Simulation summary

## pre-perovskite PbTiO3 (I4/m), In substituting for Pb, 1 in 8
PBE0 results
calculated gap between filled and empty levels: 2.179 eV
net spin moment of the cell: 1 μB
largest spin moment on one atom: 0.114 μB

## hexagonal K3Mo2O7I (P6_3/mmc, no. 194)
revPBE results
remark: doubtful: it includes the strain energy of another functional's geometry
formation energy: -2.07 eV per atom

## NaCoF4 (Cmmm), (010) surface, 14.2 Å film
PBEsol+U results
largest spin moment on one atom: 3.250 μB

## zincblende InN, (110) slab, 8.9 Å thick layer
PBE results
calculated smallest direct gap: 0.479 eV
measured: bulk InN (zincblende, F-43m): band gap = 0.61 eV (direct)

## monoclinic ordered Sn0.5Si0.5O2 (C2, no. 5)
PBE results
formation energy: -2.04 eV per atom

## Nb, (001) slab, 8.2 Å thick layer
r2SCAN+SOC results
remark: doubtful
density of states within about 0.2 eV of the Fermi level: 0.825 states/eV per atom

## smithsonite (ZnCO3) (R-3c, no. 167), neutral carbon vacancy (VC), 40-site supercell, all Δμ = 0 relative to the elemental phases
PBEsol results
formation energy: 9.77 eV

## rhombohedral ordered In0.5Al0.5As0.5Sb0.5 (R3m, no. 160), neutral aluminum antisite on the indium site (AlIn), 28-atom host supercell
PBE results
mean outward shift of the defect site's first shell of neighbours: -0.145 Å
largest shift of a host atom: 0.150 Å

## SnGeS2Se2, sheet
revPBE+D3 results
calculated band gap: 0.54 eV

## tetragonal Re3MoO12 (P4/mmm, no. 123)
PBEsol results
volume: 13.2 Å³ per atom

## SiGe (P3m1), neutral Ge interstitial, 32-atom cell
PBEsol results
largest shift of a host atom: 0.215 Å

## tetragonal PtCo3Al4 (P4/mmm, no. 123)
SevenNet-l3i5 (machine-learned potential) results
bulk modulus: 183 GPa

## hexagonal WN (P6_3mc, no. 186), neutral nitrogen vacancy (VN), 36-atom cell, N-rich growth conditions
PBE results
formation energy: 1.37 eV

## rhombohedral ScAlO3 (R3c, no. 161), neutral scandium antisite on the aluminum site (ScAl), 40-site supercell, all Δμ = 0 relative to the elemental phases
PBEsol results
remark: doubtful: it includes the strain energy of another functional's geometry
formation energy: -1.12 eV

## monoclinic ZrS2 (P2_1/c, no. 14), (010) slab, 6.3 Å thick layer
PBE results
remark: doubtful: it includes the strain energy of another functional's geometry
surface energy: 0.91 J/m²

## trigonal Se (P3_121, no. 152), substitutional chlorine (ClSe), doped at 1 in 27, biaxially strained by -0.8% in the (0001) plane
PBE results
remark: doubtful
substitution energy: 0.24 eV

## orthorhombic GaAl2PAs2 (Imm2, no. 44), (010) slab, 12.0 Å thick layer
revPBE+D3(BJ) results
remark: doubtful: the cell isn't fully relaxed
calculated smallest direct gap: 1.717 eV

## orthorhombic In3PAsSb (Imm2, no. 44)
PBE results
lowest optical phonon at the zone centre (negative if imaginary): 42.57 cm⁻¹

## orthorhombic SiSeS (Pban, no. 50), bromine-on-selenium substitution (BrSe), 1 out of 16
PBE+D3 results
remark: doubtful: it includes the strain energy of another functional's geometry
substitution energy: 0.72 eV

## cubic BP, neutral phosphorus vacancy (VP), 54-atom host supercell
PBEsol results
remark: doubtful
net spin moment of the cell: 0.106 μB
largest spin moment on one atom: 0.004 μB

## monoclinic VWSi4 (C2/m, no. 12)
MACE-MPA-0 (machine-learned potential) results
remark: without LO-TO splitting
highest zone-center phonon: 380 cm⁻¹

## Na5Ag3Se4 (P-43m)
LDA results
hole mass (harmonic mean over directions): 0.203 m_e
shear modulus (Hill average): 18.73 GPa
Young's modulus (Hill average): 49.31 GPa
highest zone-centre vibration of the computed cell: 237.2 cm⁻¹
energy of mixing from Na2Se and Ag2Se in the Fm-3m structure: -8.403 meV/atom
Poisson's ratio (Hill average): 0.317

## orthorhombic ordered Hf0.25Zr0.25Ti0.5O2 (Pmm2, no. 25), niobium-on-titanium substitution (NbTi) (site 1 of 2), 1 out of 4
PBE results
substitution energy: 1.32 eV

## α-GeTe (R3m), Au substituting for Ge, under -1.6% of biaxial strain in the (0001) plane, 6.25% Au
PBEsol results
calculated gap between filled and empty levels: 0.000 eV

## PbSiCTe, sheet
PBE results
remark: doubtful
ionization energy: 4.25 eV

## Pd (Fm-3m), (110) surface, 4.1 Å film
PBEsol results
density of states within about 0.2 eV of the Fermi level: 2.705 states/eV per atom

## NaCl
GW (G0W0@PBE) results
calculated band gap: 8.02 eV
measured: band gap = 8.5 eV

## trigonal InGaNAs (P3m1, no. 156), (11-20) slab, 5.4 Å thick layer
RPBE results
calculated smallest direct gap: 0.792 eV

## tetragonal ordered CdSe0.8Te0.2 (I-4m2, no. 119)
bond-order (force field) results
elastic constant C44: 24.22 GPa

## cubic CsPbCl3 (Pm-3m)
r2SCAN results
lattice constant a: 5.668 Å
density: 4.070 g/cm³
mean distance to the nearest neighbour: 3.069 Å
mean distance from Cl to its 2 nearest neighbours: 2.834 Å
measured: a = 5.605 Å (cubic), density = 4.168 g/cm³ (cubic perovskite, 323 K, X-ray)

## tetragonal RuCuAl4 (P4/nmm, no. 129), manganese-on-ruthenium substitution (MnRu), 1 out of 4
AM05 results
density of states within about 0.4 eV of the Fermi level: 0.504 states/eV per atom
spin polarisation near the Fermi level: -12.67 %
largest spin moment on one atom: 2.414 μB

## 6H-ZnS (P63mc), (10-10) surface, 4.4 Å film
r2SCAN results
surface energy: 0.91 J/m²